Simulation summary

PBEsol run on Ta2WGe3 (space group Cmcm, no. 63) finished: lowest optical phonon at the zone centre (negative if imaginary) = -59.58 cm⁻¹
MACE-MPA-0 (machine-learned potential) run on LuNi2Si2 (space group I4/mmm, no. 139) finished: volume = 14.7 Å³ per atom
PBEsol run on ZnPtAgGa (space group F-43m, no. 216) finished: volume = 15.1 Å³ per atom
PET-MAD-S 1.6 (machine-learned potential) run on Mg5Se2Te3 (space group R3m) finished: shear modulus (Hill average) = 14.98 GPa, Young's modulus (Hill average) = 39.90 GPa, elastic constant C11 = 63.51 GPa, elastic constant C12 = 29.02 GPa, elastic constant C13 = 25.11 GPa, elastic constant C33 = 69.71 GPa
r²SCAN run on ZrNbN2 (space group P4/mmm, no. 123), ε_biax = -3.6% in the (110) plane finished: volume = 10.8 Å³ per atom
PBE run on HfSiO4 (hafnium silicate) (space group Cmmm, no. 65), ε_biax = -2% in the (001) plane finished: lowest optical phonon at the zone centre (negative if imaginary) = 126.6 cm⁻¹
PBE+D3(BJ) run on InS (indium monosulfide) (space group P63/mmc, no. 194), atoms initially in the NiAs-type arrangement finished: volume = 22.0 Å³ per atom [lab value: InS (Pnnm): volume = 23.29 Å³/atom (diffraction)]
PET-OMat-S (machine-learned potential) run on Sr2CdFeO4 (space group I4/mmm) finished: lowest optical phonon at the zone centre (negative if imaginary) = 36.08 cm⁻¹
optB86b-vdW run on HfNb (space group Cm) finished: density of states within about 0.2 eV of the Fermi level = 1.439 states/eV per atom
optB88-vdW run on 2H-tungsten diselenide, +2% biaxial strain in (0001), no Poisson relaxation (remark: without LO-TO splitting) finished: top optical phonon = 288 cm⁻¹ [lab value: unstrained WSe2 (P63/mmc): highest zone-centre phonon = 310 cm⁻¹ (resonant Raman scattering)]
PBE run on Ru2Co3Al5 (space group P-6m2, no. 187) finished: lattice constant a = 2.718 Å, lattice constant c = 21.46 Å, density = 6.215 g/cm³, mean distance to the nearest neighbour = 2.561 Å
HSE06 run on YScGaN3 (space group P3m1) finished: computed band gap = 1.90 eV
r²SCAN run on K5LiSe3 (space group P-62m, no. 189) finished: computed smallest direct gap = 1.839 eV
optB86b-vdW run on Cd2ZnCl6 (space group C2/m), +1.6% biaxial strain in the (010) plane (remark: doubtful) finished: hole mass (harmonic mean over directions) = 2.304 m_e
EAM (force field) run on NiCu2Al (space group F-43m, no. 216), at p = 6 GPa finished: volume = 12.3 Å³ per atom
PET-MAD-S 1.6 (machine-learned potential) run on TiTaCN (space group Cm) finished: lowest optical phonon at the zone centre (negative if imaginary) = 100.5 cm⁻¹